Calculations on rock-salt barium monosulfide [Fm-3m] (+2% uniaxial strain along [001], other dimensions held) with PET-MAD-S 1.6 (machine-learned potential) yield a strain energy per atom of 3.761 meV per atom and a uniaxial stress (tension positive) of 1.738 GPa. Calculations on ZrNbPb<sub>2</sub>O<sub>6</sub> [P4/mmm] (-4.5% biaxial strain in the (001) plane) with PET-MAD-S 1.6 (machine-learned potential) yield a strain energy per atom of 75.31 meV per atom and an average of the two in-plane principal stresses (tension taken as positive) of -21.45 GPa. Calculations on PdNi6AuIn4 [Pmm2] (+1.6% biaxial strain in the (001) plane) with DFT (r2SCAN) yield a DOS within ~0.4 eV of E<sub>F</sub> of 0.721 states/eV per atom. Measurements on WS2 (R3m) find a = 3.16, c = 18.45 Å (3R) and a density of 7.73 g/cm³ (3R). With PBE+D3(BJ), we obtain for rhombohedral tungsten(IV) sulfide a cell parameter a of 3.156 Å, a c-axis lattice parameter of 18.10 Å, a ρ<sub>calc</sub> of 7.910 g/cm³ and an average nearest-neighbour interatomic distance of 2.408 Å. When CdTe (F-43m) is measured, the volume is 34.01 Å³/atom (diffraction). With DFT-PBE, we obtain for rock-salt CdTe [Fm-3m] a cell volume per atom of 28.7 Å3/atom. With DFT (r2SCAN), we obtain for Bi<sub>2</sub>Mn<sub>3</sub>Zr<sub>3</sub> [R32] (spins ferromagnetic) a magnetic moment per atom of 0.96 μ_B/atom. Calculations on Ge2SiN4 [P21/m] (+2.4% biaxial strain in the (001) plane) with HSE06@PBE yield a calculated bandgap of 4.21 eV. Calculations on NiCoRuSi<sub>6</sub> [P3m1] with DFT-PBE yield a cell volume per atom of 13.8 Å3/atom. Calculations on Fe<sub>4</sub>C<sub>2</sub>AsCl [P-6m2] with DFT (r2SCAN) yield a ρ<sub>calc</sub> of 6.450 g/cm³, an average nearest-neighbour interatomic distance of 2.131 Å, a cell parameter a of 3.090 Å, a c-axis lattice parameter of 11.14 Å and a mean distance d<sub>avg</sub> of the 3 nearest atoms from the Fe site of 2.004 Å. With GFN1-xTB (tight binding), we obtain for Sn4Ge3Si5 [Cm] a cell volume per atom of 26.9 Å3/atom. With rev-vdW-DF2, we obtain for ordered WS<sub>0.75</sub>Te<sub>1.25</sub> [Pm] a DOS within ~0.4 eV of E<sub>F</sub> of 0.291 states/eV per atom. With DFT-PBEsol, we obtain for triiron tetrasulfide (Fe<sub>3</sub>S<sub>4</sub>) [Fd-3m] a magnetic moment per atom of 0.27 μ_B/atom. Calculations on NbCsNaSe<sub>2</sub> [P3m1] with DFT-PBE yield a formation energy from the elements of -0.59 eV atom⁻¹. With DFT-PBE, we obtain for Al<sub>2</sub>NP [P3m1] (+1.5% biaxial strain in the (0001) plane, other dimensions held) a strain energy per atom of 5.038 meV per atom and an average of the two in-plane principal stresses (tension taken as positive) of 3.621 GPa. Calculations on BaMn2As2 [I4/mmm] (spins alternating (110) planes) with DFT-PBE yield a cell volume per atom of 22.8 Å3/atom. Calculations on V<sub>6</sub>LiO<sub>15</sub>F [Amm2] with PBE+U yield a magnetic moment per atom of 0.00 μ_B/atom. Calculations on ordered Sn<sub>0.5</sub>Ge<sub>0.5</sub>Se<sub>2</sub> [Cmmm] with DFT (r2SCAN) yield a cell volume per atom of 25.8 Å3/atom. Calculations on pyrite-type magnesium ditelluride (-1.5% biaxial strain in the (111) plane) with DFT-PBEsol yield a calculated minimum direct band gap of 0.965 eV. Calculations on HgGeNAs [P3m1] with DFT-PBE yield a ρ<sub>calc</sub> of 7.265 g/cm³, an average nearest-neighbour interatomic distance of 2.130 Å, a cell parameter a of 3.853 Å, a c-axis lattice parameter of 6.438 Å and a mean radius of the first coordination shell around the germanium site of 1.835 Å. Calculations on Pt<sub>3</sub>FeB<sub>4</sub> [Pm] with DFT-PBE yield a magnetic moment per atom of 0.10 μ_B/atom. Measurements on FeCo (Pm-3m) find a volume of 11.66 Å³/atom (diffraction). With DFT-PBEsol, we obtain for B2 FeCo [Pm-3m] a cell volume per atom of 11.0 Å3/atom. With DFT-PBEsol, we obtain for AlPbGeH [P3m1] (+1.5% uniaxial strain along [0001]) a cell volume per atom of 18.5 Å3/atom. Calculations on ordered Zr<sub>0.5</sub>Hf<sub>0.5</sub>O<sub>2</sub> [Cmmm] with DFT (LDA) yield a calculated minimum direct band gap of 3.579 eV. With DFT-PBE, we obtain for Hf2SiN4 [Cc] a mean distance d<sub>avg</sub> of the 4 nearest atoms from the Hf site of 2.144 Å.